NaC4O3N2H4Br (C2/c): calculated and measured properties

### Volume
| source | value | notes |
|---|---|---|
| r²SCAN | 11.75 Å³/atom | calculated |
| r2SCAN+rVV10 | 11.25 Å³/atom | calculated |
| measured | 11.88 Å³/atom | 298 K, diffraction |